First-principles data

Task: estimate the DFT-LDA result for AgCuNiSn (100) in Pmn2<sub>1</sub> (4.5 Å film).
Answer: D(E) averaged from about 0.2 eV below to about 0.2 eV above E<sub>F</sub> 0.569 states/eV per atom

Task: estimate the HSE06@PBE result for the (001) surface of KNaTe in Pnma (4.7 Å film).
Answer: computed VBM–CBM gap 2.5 eV

Q: What does HSE06@PBE give for AlGaS<sub>3</sub> (100) in C2/m (15.1 Å film)?
A: The computed VBM–CBM gap is 2.6 eV.

Task: estimate the r²SCANh result for CdO<sub>4</sub>SnZn in Pmc2<sub>1</sub>.
Answer: computed maximum gap around the Fermi energy 1.790 eV and computed energy gap between occupied and unoccupied states 1.790 eV

Task: estimate the DFT-LDA result for silicon replacing arsenic in AsGaInSb in P3m1 (1 in 9).
Answer: D(E) averaged from about 0.4 eV below to about 0.4 eV above E<sub>F</sub> 0.129 states/eV per atom

Q: What does GGA-PBE give for CrCsLiO<sub>4</sub> (110) in F-43m (5.8 Å film) (remark: doubtful)?
A: The mean nearest-neighbour distance is 1.881 Å, the z<sub>max</sub> − z<sub>min</sub> of the slab's atomic positions is 3.812 Å and the separation of the closest pair of atoms is 1.645 Å.

Q: What does rVV10 give for bcc Ta (001) (4.9 Å film)?
A: The D(E) averaged from about 0.2 eV below to about 0.2 eV above E<sub>F</sub> is 0.794 states/eV per atom.

Task: estimate the rSCAN result for Nb<sub>2</sub>O<sub>5</sub> in Pbam (remark: doubtful: it includes the strain energy of another functional's geometry).
Answer: E<sub>f</sub> -2.9 eV/atom
In the lab, Nb2O5 (high-temperature form, P2/m) shows a formation enthalpy of -454 kcal/mol (298 K).

Q: What does GGA-PBE give for the (110) face of orthorhombic tridymite (O<sub>2</sub>Si) in C222<sub>1</sub> (13.1 Å film)?
A: The electron affinity is 4.7 eV.
In the lab, O2Si (amorphous) shows an electron affinity of 0.9 eV (298 K).

Q: What does DFT-LDA give for C substituting for N (next to 3 Al and 3 Y) in Y2ScAlN4 in R-3m (1 in 16)?
A: The energy of substitution is 4.2 eV.

Q: What does GGA-PBEsol give for InNa<sub>3</sub>S<sub>6</sub>Y<sub>2</sub> in C2/m?
A: The K<sub>0</sub> is 49 GPa.

Q: What does GGA-PBE give for the (111) surface of bcc Fe in Im-3m (4.9 Å film) (remark: doubtful)?
A: The D(E) averaged from about 0.2 eV below to about 0.2 eV above E<sub>F</sub> is 1.182 states/eV per atom.

Q: What does WC give for Li<sub>8</sub>SSe<sub>3</sub> in Pm-3m?
A: The K<sub>0</sub> is 35 GPa.

Q: What does GGA-PBE give for cadmium replacing zinc (site 2 of 2) in HgSe<sub>2</sub>Zn in P3m1 (1 in 8)?
A: The unit-cell edge length a is 4.256 Å, the cell length c is 14.04 Å, the doped-site bond distance d<sub>avg</sub>, averaged over the 4 nearest neighbours is 2.681 Å and the relative variation of the volume per atom is 1.446 %.

Q: What does PBE+D3 give for Al<sub>2</sub>GaInO<sub>6</sub> in R3 (remark: doubtful)?
A: The harmonic mean of the directional hole effective masses is 1.716 mₑ.

Q: What does GGA-PBE give for CdHg<sub>3</sub>Se<sub>2</sub>Te<sub>2</sub> in Cmm2?
A: The unit-cell edge length a is 9.129 Å, the cell parameter along the b axis is 9.130 Å, the cell length c is 6.448 Å, the density ρ is 6.966 g cm⁻³, the mean nearest-neighbour distance is 2.756 Å and the average bond length from Se to its 4 closest atoms is 2.740 Å.

Q: What does PET-OMAD-S (machine-learned potential) give for silicon replacing phosphorus (site 2 of 4) in Al<sub>4</sub>AsGaP<sub>4</sub> in Cm (1 in 12)?
A: The energy of substitution is 2.3 eV.

Task: estimate the r²SCAN result for niobium replacing hafnium (site 1 of 2) in Hf<sub>3</sub>O<sub>8</sub>Zr in Amm2 (1 in 6).
Answer: total magnetic moment per cell 1 Bohr magnetons

Task: estimate the GGA-PBEsol result for L10 CuNi (110) (5.2 Å film).
Answer: workfunction 5.0 eV

Q: What does GGA-PBE give for neutral hydrogen in an interstitial position in CMo<sub>2</sub>N<sub>2</sub>Nb in P3m1 (24-atom cell)?
A: The maximum change in position of a host atom is 0.040 Å.

Task: estimate the HSE result for Br<sub>3</sub>Fe in R-3.
Answer: largest single-site spin moment (m<sub>max</sub>) 4.006 Bohr magnetons
Experimentally, it has an ordered moment of 4.9 μB (single crystal, for Fe, 4.8 K, single-crystal neutron diffraction).

Task: estimate the PBE+D3(BJ) result for a freestanding sheet of Bi<sub>4</sub>S<sub>3</sub>Se<sub>3</sub> in C2/m (1 layer).
Answer: electron affinity 5.1 eV

Task: estimate the GGA-PBE result for zinc replacing silicon in GePd<sub>2</sub>Si in P2<sub>1</sub>/m (12.5% Zn).
Answer: D(E) averaged from about 0.4 eV below to about 0.4 eV above E<sub>F</sub> 0.254 states/eV per atom

Q: What does HSE give for SSeSn<sub>2</sub> (100) in Pmn2<sub>1</sub> (6.2 Å film)?
A: The electron affinity is 4.2 eV.